Calculated properties

formula	space group	theory	remark	cell volume per atom [Å^3/atom]	measured
KInS2	C2/c, monoclinic	RPBE	-	31	volume = 27.91 Å³/atom (diffraction)
cesium lithium sulfate	Pnma, orthorhombic	GGA-PBE	-	17	volume = 16.19 Å³/atom (diffraction)
SrCu2O2	I41/amd, tetragonal	PBE0	-	15	-
baryte (barium sulfate)	-	r2SCAN, at 300 K with vibrations	-	15	volume = 14.45 Å³/atom (diffraction)
Mg3Cd	P63/mmc, hexagonal	BEEF-vdW	-	22	-
Na3MoO4Cl	P4/nmm, tetragonal	BLYP	-	18	volume = 16.66 Å³/atom (296 K, diffraction)
manganese metasilicate	P21/c, monoclinic	r²SCAN	-	12	volume = 11.39 Å³/atom (diffraction)
RbOs2O6 beta-pyrochlore	-	PBE0	-	14	volume = 14.37 Å³/atom (300 K, diffraction)
L12 LuPt3	-	PET-OMATPES (a learned potential that was trained on r2SCAN), at its own relaxed structure and not DFT's	-	17	volume = 16.33 Å³/atom (diffraction)
rock salt europium sulfide	-	revPBE+D3	-	24	volume = 26.58 Å³/atom (diffraction)
scheelite-type lithium lutetium fluoride	-	r2SCAN+rVV10	-	11	-
Co2MnGe	Fm-3m	BEEF-vdW	-	12	-
Cu2MnAl Heusler alloy	Fm-3m, cubic	r2SCAN+D3	-	13	volume = 13.17 Å³/atom (diffraction)
AlB2-type tantalum diboride	P6/mmm, hexagonal	r²SCAN	-	9	volume = 8.81 Å³/atom (diffraction)
calcium magnesium silicide	Pnma, orthorhombic	r2SCAN+D3	-	22	volume = 22.68 Å³/atom (100 K, diffraction)
KFeO2	Pbca	PET-OMATPES (a learned potential that was trained on r2SCAN), at its own relaxed structure and not DFT's	-	16	volume = 15.55 Å³/atom (diffraction)
tetraindium triselenide	Pnnm, orthorhombic	vdW-DF2	-	33	-
Ba4B11O20F	Cmc21	RPBE	it relaxed far from the starting structure	13	volume = 12.04 Å³/atom (296 K, diffraction)
Ba2GdInSe5	Cmc21	PBE0	-	31	volume = 29.57 Å³/atom (153 K, diffraction)
monazite neodymium phosphate	-	SCAN	-	12	volume = 12.14 Å³/atom (diffraction)
K4Ge(P2S6)2	C2/c	r2SCANh	-	27	volume = 25.91 Å³/atom (293 K, diffraction)
AlB2-type VB2	P6/mmm	PET-OMat (a learned potential that was trained on PBE), at its own relaxed structure and not DFT's	-	8	volume = 7.82 Å³/atom (diffraction)
cubic barium fluoride	-	HSEsol	-	19	volume = 19.86 Å³/atom (diffraction)
FeB-type lanthanum monosilicide	-	GGA-PBEsol	-	25	volume = 25.16 Å³/atom (diffraction)